DFT results

## ZrMoSi$_4$ (space group P2), (010) plane strained biaxially by +0.8%
DFT-PBEsol results
cell volume per atom: 14.9 Å^3/atom

## GeBi$_2$SeTe$_3$ (space group Imm2)
PET-MAD-S 1.6 (machine-learned potential) results
cell volume per atom: 33.4 Å^3/atom

## D023 ZrAl$_3$, at 15 gigapascals
DFT (LDA) results
cell volume per atom: 14.8 Å^3/atom
expt.: ZrAl3 (I4/mmm) at ambient pressure: volume 17.26 Å³/atom (diffraction)

## Pb$_5$ZrV$_4$O$_{15}$ (space group Pmm2)
PBE+U results
cell volume per atom: 14.7 Å^3/atom

## Sr2TiRuO6 (space group P4/mmm)
PET-OMAD-S (machine-learned potential) results
cell volume per atom: 11.8 Å^3/atom

## Al2Ga6Te3Se3S2 (space group Pm), at 1.5 GPa
r2SCAN+D3(BJ) results
cell volume per atom: 24.8 Å^3/atom

## Ta2W3VC6 (space group Cm), -3% biaxial strain in the (010) plane
DFT-PBEsol results
cell volume per atom: 10.0 Å^3/atom

## Mo$_5$Ag (space group P2/m), under uniaxial strain of +2% in the [001] direction
MACE-MPA-0 (machine-learned potential) results
cell volume per atom: 16.1 Å^3/atom

## Au$_4$N$_3$Cl$_3$ (space group C2), under uniaxial strain of +3% in the [010] direction
DFT-PBEsol results
cell volume per atom: 18.9 Å^3/atom

## KTlCl$_2$ (space group P-3m1)
DFT-r2SCAN results
cell volume per atom: 32.1 Å^3/atom

## LaCl (space group R-3m)
r2SCAN+D3(BJ) results
cell volume per atom: 32.6 Å^3/atom

## CuAl2-type AgIn$_2$, (001) plane strained biaxially by -0.8%
DFT-r2SCAN results
cell volume per atom: 22.3 Å^3/atom
expt.: unstrained AgIn2 (I4/mcm): volume 22.17 Å³/atom (diffraction)

## HfTiN (space group Pmn2$_1$), under uniaxial strain of +2.4% in the [010] direction
MACE-MPA-0 (machine-learned potential) results
cell volume per atom: 14.0 Å^3/atom

## MoReS$_4$ (space group P-3m1), at 2 gigapascals
PBE+D3(BJ) results
cell volume per atom: 16.4 Å^3/atom

## LuScPCl (space group R3m)
SevenNet-0 (machine-learned potential) results
cell volume per atom: 19.8 Å^3/atom

## ordered Na$_{0.5}$Li$_{0.5}$Sn$_2$O$_3$ (space group P-3m1)
MACE-MPA-0 (machine-learned potential) results
cell volume per atom: 16.8 Å^3/atom

## Hf$_5$C$_2$N$_3$ (space group C2/m)
MACE-MPA-0 (machine-learned potential) results
cell volume per atom: 11.9 Å^3/atom

## ScGa2Al2N5 (space group Cm)
DFT-PBE results
cell volume per atom: 9.6 Å^3/atom

## HfGeSi$_2$O$_8$ (space group I-4m2), (110) plane strained biaxially by +2%
DFT-PBEsol results
cell volume per atom: 10.3 Å^3/atom

## MoTaS$_2$Se$_2$ (space group P3m1)
PBE+D3(BJ) results
cell volume per atom: 19.3 Å^3/atom

## ordered NaTa$_{0.5}$Nb$_{0.5}$O$_3$ (space group R3)
MACE-MPA-0 (machine-learned potential) results
cell volume per atom: 12.4 Å^3/atom

## SnCdO$_2$ (space group Cm), (010) plane strained biaxially by -0.5%
rev-vdW-DF2 results
cell volume per atom: 15.5 Å^3/atom

## NaHHf$_2$O$_5$ (space group Cm)
SevenNet-0 (machine-learned potential) results
cell volume per atom: 12.9 Å^3/atom

## LiSbWO$_6$ (space group Imma)
DFT-PBEsol results
cell volume per atom: 14.8 Å^3/atom

## LiH$_2$N (space group I-4), at 2 gigapascals
PET-OMat-S (machine-learned potential) results
cell volume per atom: 7.6 Å^3/atom
expt.: LiH2N (I-4) at ambient pressure: volume 8.13 Å³/atom (diffraction)

## Sc$_6$CoTe$_2$ (space group P-62m)
DFT-PBEsol results
cell volume per atom: 20.8 Å^3/atom

## RbNa$_2$MnO$_3$ (space group Pnma)
PBE+U results
cell volume per atom: 16.0 Å^3/atom

## Hg$_3$Se$_2$Te (space group P6$_3$mc)
DFT-PBEsol results
cell volume per atom: 30.9 Å^3/atom

## Zr4TiO10 (space group Immm)
DFT-r2SCAN results
cell volume per atom: 10.6 Å^3/atom

## Ni$_3$S$_2$ (space group R32), under uniaxial strain of -0.8% in the [11-20] direction
WC results
cell volume per atom: 12.8 Å^3/atom
expt.: unstrained Ni3S2 (R32): volume 13.60 Å³/atom (diffraction)

## ordered In$_{0.25}$Ga$_{0.5}$Al$_{0.25}$As (space group R3m), under uniaxial strain of -2% in the [0001] direction
PET-MAD-S 1.6 (machine-learned potential) results
cell volume per atom: 23.9 Å^3/atom

## CoNiB$_2$ (space group Amm2), (001) plane strained biaxially by -3%
DFT-PBEsol results
cell volume per atom: 7.4 Å^3/atom